DFT results

At the HSE06 level, cubic CdSe (F4̄3m, #216) shows a calculated band gap Eg of 1.24 eV. In the lab, CdSe (F-43m) shows a band gap of 1.71 eV (zinc blende).
According to GW (G0W0 from LDA), macedonite (PbTiO₃) ((001) biaxial strain, ε = -2%) has a calculated band gap Eg of 3.33 eV.
At the HSE06 level, Cu2 O1 (Pn3̄m, #224) (under an applied pressure of 16 GPa) shows a calculated band gap Eg of 2.12 eV. Experiment gives Cu2 O1 (Pn-3m) at ambient pressure a band gap of 2.0 eV (0 K).
According to r2SCAN, Nb (under an applied pressure of 2 GPa) has a calculated band gap Eg of 0.00 eV. In the lab, Nb (Im-3m) at ambient pressure shows a band gap of 0 eV (a metal, no gap).
At the GW (G0W0 from PBE) level, CuAu-ordered GaAlN2 (P-4m2) (-0.5% biaxial strain in the (001) plane) shows a calculated band gap Eg of 4.35 eV.
According to PBEsol, D022 TiAl₃ ([110] axis strained uniaxially by -1%) has a calculated band gap Eg of 0.00 eV. Experimentally, unstrained TiAl3 (phase not stated) has a band gap of 0 eV (metallic, no gap).
At the PBEsol level, 3R-CuRhO₂ shows a calculated band gap Eg of 0.65 eV. In experiments on it, the band gap is 1.9 eV (3-layer polytype, powder, absorption edge in diffuse reflectance).
According to HSE06, PbFCl-type BaFBr has a calculated band gap Eg of 6.04 eV. As measured, BaFBr (P4/nmm) has a band gap of 8.3 eV (excitation spectrum threshold).